Task: estimate the HSE06 result for Sr3Fe3NbSi2O14 (space group P321).
Answer: calculated least direct gap 4.34 eV, density 4.32 g/cm³ and energy above competing phases 2 meV/atom

Q: What does HSE06 give for Cd3TeO6 (space group R-3)?
A: The calculated least direct gap is 2.53 eV, the density is 6.87 g/cm³ and the energy above competing phases is -72 meV/atom.

Task: estimate the r²SCANh result for Mg8Cd3ZnS12 (space group P1).
Answer: calculated least direct gap 3.78 eV, calculated band gap with spin-orbit coupling 3.76 eV, density 2.96 g/cm³ and energy above competing phases 26 meV/atom

Q: What does r²SCANh give for beta-gallium sesquiselenide (space group Cc)?
A: The calculated least direct gap is 2.21 eV, the density is 4.98 g/cm³ and the energy above competing phases is -22 meV/atom.
Experimentally, Ga2Se3 (Cc) has a band gap of 1.98 eV (β, 300 K, electrical).

Task: estimate the HSE06 result for K2MoF5 (space group C2/c).
Answer: calculated least direct gap 4.04 eV and calculated band gap with spin-orbit coupling 3.91 eV

Task: estimate the HSE06 result for TeO3 (space group R-3c).
Answer: calculated least direct gap 3.02 eV, calculated band gap with spin-orbit coupling 3.02 eV, density 6.32 g/cm³ and energy above competing phases -15 meV/atom
As measured, TeO3 (R-3c) has a band gap of 3.25 eV (VF3-type rhombohedral (phase I, beta-TeO3), powder) and a density of 5.08 g/cm³ (288 to 298 K).

Task: estimate the HSE06 result for Cs2Ag2SnTe4 (space group C222).
Answer: calculated least direct gap 1.08 eV and calculated band gap with spin-orbit coupling 0.93 eV

Q: What does HSE06 give for RbSr2Nb3O10 (space group P4/mmm)?
A: The calculated least direct gap is 3.35 eV and the calculated band gap with spin-orbit coupling is 2.91 eV.

Task: estimate the HSE06 result for Mg2ZnSe2S (space group Cmc21).
Answer: calculated least direct gap 3.58 eV

Task: estimate the HSE06 result for Ba5SrO6 (space group C2/m).
Answer: calculated least direct gap 3.48 eV

Q: What does HSE06 give for CuHg2AlTe4 (space group I-42m)?
A: The calculated least direct gap is 0.98 eV and the calculated band gap with spin-orbit coupling is 0.71 eV.

Task: estimate the HSE06 result for Sr4TiN4 (space group P-1).
Answer: calculated least direct gap 2.14 eV, calculated band gap with spin-orbit coupling 1.96 eV, density 4.59 g/cm³ and energy above competing phases -6 meV/atom

Task: estimate the HSE06 result for AgCuCdSiTe4 (space group I-4).
Answer: calculated least direct gap 1.43 eV and calculated band gap with spin-orbit coupling 1.22 eV

Q: What does HSE06 give for AgZn2AlTe4 (space group I-42m)?
A: The calculated least direct gap is 2.07 eV and the calculated band gap with spin-orbit coupling is 1.82 eV.

Task: estimate the HSE06 result for YBiOSe2 (space group P4/nmm).
Answer: calculated least direct gap 1.05 eV and calculated band gap with spin-orbit coupling 0.40 eV

Q: What does HSE06 give for GdSeI (space group Pmmn)?
A: The calculated least direct gap is 3.26 eV and the calculated band gap with spin-orbit coupling is 3.00 eV.

Task: estimate the HSE06 result for chalcopyrite CuGaTe2 (space group I-42d).
Answer: calculated least direct gap 1.37 eV and calculated band gap with spin-orbit coupling 1.12 eV
As measured, CuGaTe2 (I-42d) has a band gap of 1.23 eV (chalcopyrite) and a band gap of 1.2 eV.

Q: What does HSE06 give for ordered In0.5Ga0.5AlO3 (space group C2/c)?
A: The calculated least direct gap is 3.54 eV and the calculated band gap with spin-orbit coupling is 3.54 eV.

Task: estimate the HSE06 result for double perovskite Ba2LuSbO6.
Answer: calculated least direct gap 5.41 eV and calculated band gap with spin-orbit coupling 5.41 eV

Task: estimate the HSE06 result for Ba2U2O7 (space group Imma).
Answer: calculated least direct gap 3.63 eV and calculated band gap with spin-orbit coupling 3.22 eV

Task: estimate the HSE06 result for dithallium tritelluride (space group C2/c).
Answer: calculated least direct gap 1.10 eV
Experiment gives Tl2Te3 (C2/c) a band gap of 0.7 eV.

Q: What does HSE06 give for Al4Bi3As (space group I-42m)?
A: The calculated least direct gap is 0.76 eV and the calculated band gap with spin-orbit coupling is 0.24 eV.

Task: estimate the HSE06 result for triclinic bismuth orthoniobate.
Answer: calculated least direct gap 3.83 eV and calculated band gap with spin-orbit coupling 3.66 eV
When it is measured, the optical gap is 3.36 eV (at an unstated temperature, by diffuse reflectance, on a polycrystal).

Task: estimate the HSE06 result for ZnC4H2O4·2H2O (space group Cc).
Answer: calculated least direct gap 5.02 eV